{"compound": "ZrNbC2", "space_group": "R-3m", "method": "GGA-PBEsol", "resistivity ρ at 300 K [μΩ·cm]": 19.0, "experiment": "Zr0.5Nb0.5C (alloy, Fm-3m): resistivity = 68 μΩ cm (before irradiation)"}
{"compound": "PdCuAl2", "space_group": "P4/mmm", "method": "r²SCAN", "lowest Γ-point phonon frequency excluding acoustic modes (imaginary reported as negative) [cm⁻¹]": 88.23}
{"compound": "HfTiMn4", "space_group": "F-43m", "method": "DFT-LDA", "N(E) within ~0.2 eV of EF [states/eV per atom]": 1.672, "highest spin moment of any atom [μB]": 0.000}
{"compound": "MAX-phase Mo2GaC", "system": "biaxially strained by +1% in the (0001) plane", "method": "TASK", "N(E) within ~0.2 eV of EF [states/eV per atom]": 0.515}
{"compound": "CaInAlGe2", "space_group": "P3m1", "system": "using the SrInAlGe2 cell parameters", "method": "HSE", "remark": "without LO-TO splitting", "highest Γ-point phonon frequency [cm⁻¹]": 264}
{"compound": "CsKH2", "space_group": "R3m", "method": "LMBJ", "average electron effective mass [mₑ]": 0.61}
{"compound": "SrCaTi2F10", "space_group": "C2", "method": "GGA-PBEsol", "VRH shear modulus G [GPa]": 27.08, "Hill-averaged Young's modulus [GPa]": 72.03, "highest Gamma-point phonon wavenumber of the calculated cell [cm⁻¹]": 572.8, "highest spin moment of any atom [μB]": 0.730, "mixing energy relative to CaTiF5 and SrTiF5 in the C2/c structure [meV/atom]": 1.627, "polycrystalline Poisson's ratio ν (Hill average)": 0.330}
{"compound": "PbGe4C", "space_group": "P3m1", "method": "PET-MAD-S 1.6 (machine-learned potential)", "enthalpy of formation [eV/atom]": 0.55}
{"compound": "RhTeS2", "space_group": "C2/m", "method": "r²SCAN", "N(E) within ~0.4 eV of EF [states/eV per atom]": 0.300}
{"compound": "Cs2SeF2Br2Cl2", "space_group": "Fmmm", "method": "rMS-RPBEl", "remark": "doubtful: the cell and its end members may not have kept one structure", "mixing energy relative to Cs2SeF2Cl4 and Cs2SeF2Br4 in the I4/mmm structure [meV/atom]": 1.171}
{"compound": "Hf6NiGe2", "space_group": "P-62m", "system": "uniaxial ε_[0001] = +1%, ε⊥ = 0", "method": "GGA-PBEsol", "remark": "without LO-TO splitting", "highest Γ-point phonon frequency [cm⁻¹]": 220}
{"compound": "Na6S2Se", "space_group": "I4/mmm", "method": "GGA-PBEsol", "VRH shear modulus G [GPa]": 17.46, "Hill-averaged Young's modulus [GPa]": 43.38, "c11 [GPa]": 50.83, "c12 [GPa]": 17.12, "c13 [GPa]": 16.01}
{"compound": "BaCu2S2", "space_group": "P-3m1", "method": "PBEsol+D3", "average volume per atom [Å^3/atom]": 18.8, "experiment": "BaCu2S2 (Pnma): volume = 19.51 Å³/atom (diffraction)"}
{"compound": "Heusler TiPd2Sn", "method": "RPA@r²SCAN", "enthalpy of formation [eV/atom]": -0.69}
{"compound": "RhCuAl2", "space_group": "P4/mmm", "method": "DFT-LDA", "enthalpy of formation [eV/atom]": -0.66}
{"compound": "Ir2InGa", "space_group": "P4/mmm", "method": "r²SCAN", "a [Å]": 2.987, "unit cell dimension c [Å]": 6.860, "mass per unit volume [g/cc]": 15.44, "mean NN distance [Å]": 2.665}